First-principles data

Crystal & Symmetry & Functional & Volume [Å³ per atom] & lab value \\
\hline
Tm2Pd2Pb & P4/mbm & r²SCAN & 21.4 & volume 21.30 Å³/atom (diffraction) \\